Simulation summary

Measurements on C16H12S2 (P21) find a volume of 10.77 Å³/atom (300 K, diffraction). When C16H12S2 (P21) is calculated with rVV10, the volume is 10.2 Å³ per atom.